Computed values

compound  symmetry  case  method  volume [Å³ per atom]  measured
Ti3ZrO8  Pm  -  DFT (PBEsol)  17.5  -
LiMnO₂  P1̄, no. 2  under biaxial strain of -3% in the (001) plane  DFT (PBE)  9.0  unstrained LiMnO2 (Pmmn): volume 9.23 Å³/atom (diffraction)
MnTiPSb  P3m1, no. 156  at 2 GPa  SevenNet-l3i5 (machine-learned potential)  16.2  -
K₂SiO₃  Cmc2₁, no. 36  -  DFT (PBE)  17.1  K2SiO3 (P21/c): volume 16.80 Å³/atom (diffraction)
La₄Pd₃O₁₀  I4/mmm, no. 139  -  DFT (PBEsol)  13.2  -
Ta₃VSe₈  P3m1, no. 156  -  PBE+D3(BJ)  20.5  -
hexagonal YGaO3  P63cm  -  SevenNet-l3i5 (machine-learned potential)  12.7  -
ordered PbZr₀.₅Hf₀.₅O₃  R3m, no. 160  ε_[0001] = -0.8%, uniaxial  PET-OMAD-S (machine-learned potential)  14.3  -
tetragonal Ta₅Si₃  -  under biaxial strain of -2% in the (110) plane  DFT (PBE)  15.6  unstrained Ta5Si3 (I4/mcm): volume 15.76 Å³/atom (diffraction)
ThTc₂Si₂  I4/mmm, no. 139  under biaxial strain of -0.8% in the (001) plane  optB86b-vdW  17.6  -
ScB₅P₆  Amm2, no. 38  -  rev-vdW-DF2  16.2  -
AgBiNb₄O₁₂  P1̄, no. 2  -  DFT (PBE)  18.0  -
RuCoNiSi₆  Imm2, no. 44  -  DFT-LDA  13.2  -
ordered Si₀.₃₇₅Ge₀.₆₂₅  Pmm2, no. 25  -  PET-OMat-S (machine-learned potential)  22.4  -
Sr₂HfGeO₆  Fm3̄m, no. 225  at 5 GPa  DFT (PBEsol)  12.0  -
Ag  Fm3̄m, no. 225  -  DFT (PBEsol)  16.6  volume 17.06 Å³/atom (diffraction)
CrCoAs  P4/nmm, no. 129  -  DFT-LDA  12.0  -
ordered Ga₀.₅Al₀.₅P  P3m1, no. 156  ε_[112̄0] = +0.75%, uniaxial  PBE+D3  20.9  -
ZrWO₅  I4mm, no. 107  -  PBEsol+U  19.4  -
ordered Ga₀.₂In₀.₈P₀.₈As₀.₂  R3m, no. 160  -  SevenNet-0 (machine-learned potential)  25.9  -
ordered Cu₂Sb₀.₅As₀.₅  P4mm, no. 99  ε_[100] = -2%, uniaxial  PET-OMAD-S (machine-learned potential)  14.7  -
ordered TiGe₀.₂₅Si₁.₇₅  C2, no. 5  ε_[001] = -1.2%, uniaxial  DFT (PBE)  14.3  -
In₃GaSbBi₃  Pmm2, no. 25  ε_[100] = +0.5%, uniaxial  PET-OMat-S (machine-learned potential)  29.9  -
YSc₂AlN₄  Cm, no. 8  under biaxial strain of -0.75% in the (100) plane  PET-OMAD-S (machine-learned potential)  11.2  -
anatase TiO2  I41/amd  -  DFT-LDA  11.0  volume 11.37 Å³/atom (298 K, diffraction)
Ca3GeS  Imma  -4.5% uniaxial strain along [010]  r2SCAN meta-GGA  27.7  -
GaAl5P3As3  P3m1  -  DFT-LDA  21.1  -
Gd₂FeNi₃  P6₃/mmc, no. 194  -  PBE+U  16.1  -
ScSnInC₂  P4̄m2, no. 115  -  DFT (PBE)  20.9  -
Rb₂Ni₄Zn₂O₇  P4₂/mnm, no. 136  -  PBE+U  13.4  -
In2S2Se  P-3m1  -  rev-vdW-DF2  27.5  -
perovskite RbMnF₃  -  -  r2SCAN meta-GGA  15.1  -